We ran SevenNet-l3i5+D3(BJ) (machine-learned potential) on NbSrNO<sub>2</sub> (I4cm, #108) (ε_[110] = +1%, uniaxial) and found that its elastic strain energy is 0.895 meV atom⁻¹ and its uniaxial tensile stress (negative in compression) is 2.135 GPa.
When B<sub>2</sub>Al<sub>4</sub>P<sub>3</sub>As<sub>3</sub> (P3m1, #156) is calculated with r2SCAN meta-GGA, the theoretical lowest direct bandgap is 0.607 eV.
We ran RS-DDH on scheelite-type MoCaO<sub>4</sub> (I4<sub>1</sub>/a, #88) (under biaxial strain of -1% in the (001) plane) and found that its theoretical band gap is 5.78 eV. Measurements on unstrained MoCaO4 (tetragonal scheelite, I41/a) find a band gap of 3.79 eV (powder, UV-vis diffuse reflectance).
When InPd<sub>3</sub> (Pm-3m, #221) (+1.5% biaxial strain parallel to (111), zero out-of-plane strain) is calculated with HSE06 hybrid DFT, the theoretical band gap is 0.00 eV.